Crystal; Space group; Case; lab value; Method; Cell volume per atom [Å3/atom]
AgCuS; Cmcm; -; volume 18.00 Å³/atom (diffraction); DFT (PBEsol); 17.6
bcc Li; -; -1.5% (111) biaxial strain; unstrained Li (Im-3m): volume 21.61 Å³/atom (293 K, diffraction); DFT-LDA; 18.1
BeZnS2; P-4m2; uniaxial strain ∥ [100]: -2.4%; -; DFT (PBEsol); 16.4
Os; P63/mmc; at 6 GPa; Os (P63/mmc) at ambient pressure: volume 13.98 Å³/atom (diffraction); DFT (PBE); 14.1
A15 Nb3In; -; -; volume 18.64 Å³/atom (diffraction); SevenNet-l3i5 (machine-learned potential); 19.0
CdTe; P63/mmc; -; CdTe (F-43m): volume 34.01 Å³/atom (diffraction); DFT (PBEsol); 27.1
KLaTe2; R-3m; -; volume 38.36 Å³/atom (diffraction); DFT-LDA; 35.9
ScInN2; P-4m2; -0.5% (001) biaxial strain; -; DFT (PBEsol); 14.7
epsilon-FeSi; P213; at 8 GPa; -; DFT-LDA; 10.2
AlNbCO; P3m1; -; -; DFT (PBEsol); 12.4
ScInAlN3; P3m1; -; -; rSCAN; 10.8
VP; P63/mmc; -; -; DFT (PBEsol); 13.3